Task: estimate the DFT-r2SCAN result for Ruddlesden-Popper Sr3Mo2O7 (space group I4/mmm).
Answer: bulk modulus 159 GPa

Task: estimate the r2SCAN+U result for CuLi$_{2}$O$_{2}$ (space group Immm).
Answer: energy of formation -1.61 eV per atom
Experimentally, CuLi2O2 (Immm) has a formation enthalpy of -780.6 kJ/mol (powder, 298 K, HCl solution calorimetry at room temperature).

Task: estimate the PBEsol+DMFT at 600 K with J = 0.1 eV, paramagnetic result for V$_{4}$Cs$_{2}$O$_{9}$ (space group I-42d) (j: 0.1, double counting: following, bands: pbesol, kelvin: 600).
Answer: paramagnet's gap by DMFT 0.0 eV, paramagnet's largest lasting local moment along one axis by DMFT 0.84 μB and largest instantaneous local moment along one axis by DMFT 1.50 μB

Task: estimate the r2SCAN, harmonic result for Co$_{17}$La$_{2}$ (space group R-3m).
Answer: lowest optical phonon at Γ (negative if imaginary) by r2SCAN 54 cm⁻¹, highest phonon at Γ without the LO shift by r2SCAN 310 cm⁻¹, lowest phonon among the waves that double the cell (negative if imaginary) by r2SCAN -79 cm⁻¹, most imaginary phonon (negative, or 0 if there is none) by r2SCAN -79 cm⁻¹ and top of the phonon spectrum by r2SCAN 310 cm⁻¹